Simulation summary

1. 3R-CuGaO$_2$: r2SCAN+U+rVV10 computed minimum direct band gap 2.73 eV; vs experiment: CuGaO2 (Pna21): band gap = 1.47 eV (powder, diffuse reflectance absorption edge)
2. chalcopyrite LiAlTe$_2$: DFT-HSE06 computed minimum direct band gap 3.12 eV, crystal density 4.00 g/cm³, signed distance to the hull of all other phases (positive above) -56 meV per atom
3. Mo$_3$O$_4$F$_4$ (P3m1, trigonal): DFT-HSE06 computed minimum direct band gap 3.51 eV
4. KAuO$_2$ (Pmmm, orthorhombic): DFT-HSE06 computed minimum direct band gap 3.40 eV
5. Sc$_3$O$_5$ (P1, triclinic): DFT-r2SCAN computed minimum direct band gap 0.47 eV
6. MnAs2Te4 (R-3m): DFT-HSE06 computed minimum direct band gap 0.75 eV, computed electronic band gap E$_g$ with SOC included 0.59 eV
7. Y$_2$Mn$_2$O$_5$ (Pnnm, orthorhombic): DFT-HSE06 computed minimum direct band gap 2.76 eV, crystal density 4.98 g/cm³
8. CsAu (I41md): DFT-r2SCAN computed minimum direct band gap 2.76 eV